DFT results

IrRh8 (I4/mmm) by GGA-PBEsol (remark: without LO-TO splitting) → ω_max(Γ) 232 cm-1
monoclinic NiNb2S6 (C2/m, monoclinic), neutral native Nb interstitial, supercell of 27 atoms by N12 → electronic density of states near the Fermi level (within about 0.4 eV) 0.328 states/eV per atom
graţianite (MnBi2S4), neutral Bi vacancy (7-fold site), 28-atom supercell, referenced to the pure elements by GGA-PBEsol (remark: not the ground state) → energy of formation 1.3 eV
tetragonal ZrTiAg (I4mm, tetragonal) by HSE → electronic density of states near the Fermi level (within about 0.2 eV) 0.371 states/eV per atom, mean Fermi velocity ⟨vF⟩ 4.889 10⁵ m/s
rhombohedral Sc4Pd2CuIn (R-3m, rhombohedral), (10-10) slab, 4.1-Å-thick slab by r²SCAN → specific surface energy 1.4 J m⁻²
MgAgAs-type ErNiSb by PBEsol+DMFT → largest paramagnetic-state d-shell local moment at long times 0.000 μB, instantaneous d-shell moment (maximum over sites) 0.951 μB
orthorhombic Yb5Cu2Cd (Fmmm, orthorhombic), Ta substituting for Yb (3-fold site), 1 in every 20 substituted by OFR2 (remark: doubtful) → electronic density of states near the Fermi level (within about 0.4 eV) 0.682 states/eV per atom
rhombohedral CuMnNiGeO6 (R3, rhombohedral) by optPBE-vdW (remark: not the ground state; doubtful: it includes the strain energy of another functional's geometry) → enthalpy of formation -1.4 eV atom⁻¹
tetragonal La2Rh2Au (P4/mbm, tetragonal), neutral native La interstitial, supercell of 30 atoms by MS-PBEl → electronic density of states near the Fermi level (within about 0.4 eV) 0.593 states/eV per atom
ScNbO4 (C2/m), (110) surface, 11.1 Å film by HSE → computed smallest direct gap 5.191 eV [measured: bulk ScNbO4 (monoclinic wolframite-type, P2/c): band gap 4.8 eV (powder, UV-vis diffuse reflectance)]
orthorhombic ordered Hg0.5Zn0.5S (Pmn2_1, orthorhombic), (010) slab, 8.0-Å-thick slab by DFT-LDA → ionization energy 6.0 eV
monoclinic ordered FrBr0.4I0.6 (C2/m, monoclinic), (110) slab, 20.3-Å-thick slab by r²SCAN → specific surface energy 0.2 J m⁻²
CdI2-type VBr2 (P-3m1), sheet, 2 layers by HISS (remark: not the ground state) → largest local spin magnetic moment μ_spin 2.755 μB
Ca4PAsBr2 (P2/m), Se substituting for Br (site 2 of 2), 1 in 8 by HSE (remark: doubtful: a hybrid seldom loses a moment, so this one has probably kept a false state from its start) → computed largest spacing between adjacent energy levels near the Fermi level 1.872 eV, computed gap between the highest occupied and lowest unoccupied levels 0.000 eV, total magnetic moment per cell 0.000 μB, largest local spin magnetic moment μ_spin 0.000 μB
hexagonal ZrCu3 (P6_3/mmc, hexagonal), (0001) slab, 10.4-Å-thick slab by r²SCAN → average nearest-neighbor distance 2.574 Å, slab thickness between the outermost nuclei 8.306 Å, minimum interatomic distance 2.500 Å
tetragonal sodium tetrathiotantalate (I-42m, tetragonal), Nb substituting for Ta, 1 in every 5 substituted by HSE → computed largest spacing between adjacent energy levels near the Fermi level 3.621 eV, computed gap between the highest occupied and lowest unoccupied levels 3.621 eV
monoclinic FePt3Ga (C2/c, monoclinic), (100) slab, 6.5-Å-thick slab by HISS → computed bandgap 0.0 eV
L12 Fe3Ge, (111) slab, 6.2-Å-thick slab by GGA-PBEsol → specific surface energy 1.9 J m⁻²
monoclinic CaMg3Mo4O16 (C2, monoclinic) by MACE-MPA-0 (machine-learned potential) → highest Γ-point phonon frequency of the simulation cell 836.6 cm-1, alloy formation enthalpy from the P2/c parent compounds MgMoO4 and CaMoO4 16.89 meV per atom
hexagonal Mg3Sc3Rh2 (P-62m, hexagonal), neutral Sc vacancy, 24-atom supercell, referenced to the pure elements by HSE (remark: doubtful: it includes the strain energy of another functional's geometry) → energy of formation 3.0 eV
tetragonal ordered W1.5Mo0.5Cr (P4/mmm, tetragonal), (101) slab, 11.6-Å-thick slab by MACE-MPA-0 (machine-learned potential) → specific surface energy 3.5 J m⁻²
tetragonal ordered Mg0.2Cd0.8O (I4/mmm, tetragonal), (110) slab, 9.3-Å-thick slab by HSE → average nearest-neighbor distance 2.230 Å, slab thickness between the outermost nuclei 7.096 Å, minimum interatomic distance 2.069 Å
tetragonal VRuCoGa (P4mm, tetragonal), neutral vanadium-on-Ru antisite, supercell of 32 atoms by r²SCAN (remark: doubtful) → largest atomic shift in the host crystal 0.053 Å
rhombohedral Mg3ZnPt6Si2 (R3m, rhombohedral) by GGA-PBEsol (remark: doubtful) → shear modulus (VRH average) 42.68 GPa, Hill Young's modulus EH 118.2 GPa, Poisson's ratio νH in the Hill approximation 0.384
tetragonal Cs2YbBr4 (I4/mmm, tetragonal) by r²SCAN → crystal density 4.425 g cm⁻³, average nearest-neighbor distance 3.050 Å, lattice parameter a 5.613 Å, cell parameter along the c axis 18.07 Å, average Br nearest-neighbor distance 2.830 Å
rock-salt KBr (Fm-3m), (001) surface, 9.8 Å film by r²SCAN → specific surface energy 0.1 J m⁻²
monoclinic LiRuO3 (P2_1/m, monoclinic), (001) slab, 14.2-Å-thick slab by HSE → computed bandgap 0.0 eV
hexagonal YH3O3, (0001) slab, 3.5-Å-thick slab by HSE → computed smallest direct gap 6.048 eV
hexagonal LuTeH (P-6m2, hexagonal) by r²SCAN → average volume per atom 18 Å3/atom
trigonal Ir2RhCo3 (P3m1, trigonal), (11-20) slab, 6.6-Å-thick slab by vdW-DF-C09 → electronic density of states near the Fermi level (within about 0.2 eV) 1.334 states/eV per atom, degree of spin polarisation around EF -25.54 %, largest local spin magnetic moment μ_spin 1.846 μB
monoclinic HgIn2PbCl4 (C2/m, monoclinic), Sn substituting for In, 1 in every 6 substituted by r²SCAN → ΔE_sub 1.3 eV
CrRh2, (010)-oriented slab, t_film ≈ 14 Å, surface ∥ parent {10-10}_hex by BLYP → electronic density of states near the Fermi level (within about 0.2 eV) 1.347 states/eV per atom